{"formula": "ScVCrH₇", "sg": "Cmcm, no. 63", "xc": "DFT-r2SCAN", "highest magnetic moment on any atom [Bohr magnetons]": 2.45, "net magnetization [T]": 0.00, "magnitude of the spin polarization at the Fermi level [%]": 0.0, "energy by which FM order is favored over the best competing order [meV per magnetic atom]": -88}
{"formula": "W₆AlGe", "sg": "Pm3̄, no. 200", "xc": "DFT-PBE", "mean atomic volume [Å³/atom]": 15.6}
{"formula": "K3SbSe4", "sg": "Cmc21", "xc": "DFT-PBE", "calculated energy band gap [eV]": 1.43}
{"formula": "Y₂Pt₃Si", "sg": "Pc, no. 7", "xc": "DFT-r2SCAN", "minimum directional plasma frequency [eV]": 1.76, "maximum plasma frequency over all directions [eV]": 2.10, "rms Fermi velocity [10⁵ m/s]": 2.85, "ρ × λ [10⁻¹⁶ Ω m²]": 40.4, "resistivity–mean free path product along the most favorable axis [10⁻¹⁶ Ω m²]": 34.7, "ρλ along the worst axis [10⁻¹⁶ Ω m²]": 45.7}
{"formula": "AuVS₂", "sg": "P6₃/mmc, no. 194", "xc": "DFT-r2SCAN", "theoretical density [g/cc]": 7.55, "decomposition energy (negative if stable) [meV atom⁻¹]": -22, "cohesive energy of the solid [eV/atom]": 4.34}
{"formula": "Li₃UO₄", "sg": "I4/mmm, no. 139", "xc": "r2SCAN+U", "net magnetization [μB per atom]": 0.00}
{"formula": "Sr4Co2Fe2O11", "sg": "P2/m", "xc": "r2SCAN+U", "calculated minimum vertical gap between the valence and conduction bands [eV]": 0.57}
{"formula": "VWC₂", "sg": "P6₃/mmc, no. 194", "case": "compare: mixture", "xc": "PBE against the same mixture", "formation energy from competing phases (GGA-PBE) [meV atom⁻¹]": 36}
{"formula": "inverse spinel nickel aluminum oxide", "sg": "Imma, no. 74", "xc": "r2SCAN+U", "theoretical density [g/cc]": 4.51, "decomposition energy (negative if stable) [meV atom⁻¹]": 20, "experiment": "NiAl2O4 (spinel, Fd-3m): density = 4.52 g/cm³ (X-ray density)"}
{"formula": "Y3Sc9Ge4", "sg": "P4mm", "xc": "DFT-r2SCAN", "mean atomic volume [Å³/atom]": 23.2}
{"formula": "Pt₇AgB", "sg": "F4̄3m, no. 216", "xc": "DFT-r2SCAN", "mean atomic volume [Å³/atom]": 14.8}
{"formula": "Be₂(H₂PO₂)₃(OH)", "sg": "P1, no. 1", "xc": "DFT-PBE", "mean atomic volume [Å³/atom]": 13.2}
{"formula": "CoTcCl₆", "sg": "C2/c, no. 15", "xc": "r2SCAN+U", "ΔE_f [eV/atom]": -1.03}
{"formula": "Ba₂BiScO₆", "sg": "Fm3̄m, no. 225", "xc": "DD-RSH-CAM with spin-orbit coupling", "calculated energy band gap [eV]": 4.65}
{"formula": "Rb2CuSbSe4", "sg": "P21/m", "xc": "DFT-r2SCAN", "net magnetization [μB per atom]": 0.00}
{"formula": "UCoB₂", "sg": "Pnma, no. 62", "xc": "DFT-r2SCAN", "net magnetization [μB per atom]": 0.61}
{"formula": "TiSiAs", "sg": "I4/mmm, no. 139", "xc": "r2SCAN+rVV10", "mean atomic volume [Å³/atom]": 15.7}
{"formula": "antiperovskite Mg₃AsN", "sg": "Pm3̄m, no. 221", "xc": "DFT-r2SCAN", "net magnetization [μB per atom]": 0.00}
{"formula": "barium hexafluorogermanate", "sg": "R3̄m, no. 166", "xc": "DFT-PBE", "mean atomic volume [Å³/atom]": 27.6}
{"formula": "ZnNiO2", "sg": "I41/amd", "xc": "DFT-HSE06", "calculated energy band gap [eV]": 3.46}
{"formula": "CsInTe₂", "sg": "I4/mcm, no. 140", "xc": "r2SCAN+rVV10", "calculated minimum vertical gap between the valence and conduction bands [eV]": 1.92}
{"formula": "uranium monosilicide", "sg": "Imma, no. 74", "xc": "DFT-PBE", "ΔE_f [eV/atom]": -0.39, "experiment": "USi (phase not stated): formation enthalpy = -20.2 kcal/mol, or -0.438 eV/atom (298 K)"}
{"formula": "SrGa₂As₂", "sg": "P2/m, no. 10", "xc": "DFT-HSE06", "calculated energy band gap [eV]": 0.82}
{"formula": "Ba₄Fe₃O₇", "sg": "Imm2, no. 44", "xc": "r2SCAN+U", "ΔE_f [eV/atom]": -2.29}
{"formula": "Na₅VO₄(SO₄)", "sg": "P2₁, no. 4", "xc": "DFT-r2SCAN", "net magnetization [μB per atom]": 0.00}
{"formula": "K₂MgCrF₆", "sg": "P4/mmm, no. 123", "xc": "DFT-HSE06", "net magnetization [μB per atom]": 0.00}
{"formula": "Sr₂AlOsO₆", "sg": "Cmmm, no. 65", "xc": "DFT-r2SCAN", "highest magnetic moment on any atom [Bohr magnetons]": 1.09, "net magnetization [T]": 0.00, "energy by which FM order is favored over the best competing order [meV per magnetic atom]": -343}
{"formula": "elpasolite Cs2NaBiF6", "sg": "Fm-3m", "xc": "DFT-r2SCAN", "calculated minimum vertical gap between the valence and conduction bands [eV]": 5.80}
{"formula": "CsSnICl2", "sg": "Cm", "xc": "r2SCAN with spin-orbit coupling", "fraction of the CBM spin texture along a single axis (r2SCAN) [%]": 85, "ΔE_valley (VBM, r2SCAN) [meV]": 0.000}
{"formula": "CsBaPaO4", "sg": "I4mm", "xc": "DFT-PBEsol", "ΔE_f [eV/atom]": -3.01}
{"formula": "potassium peroxide", "sg": "P6̄2m, no. 189", "xc": "DFT-PBE", "mean atomic volume [Å³/atom]": 18.9, "experiment": "KO (Cmce): volume = 19.10 Å³/atom (diffraction)"}
{"formula": "Ba₃AsN", "sg": "P6₃/m, no. 176", "xc": "DFT-HSE06", "calculated minimum vertical gap between the valence and conduction bands [eV]": 1.87, "theoretical density [g/cc]": 5.37}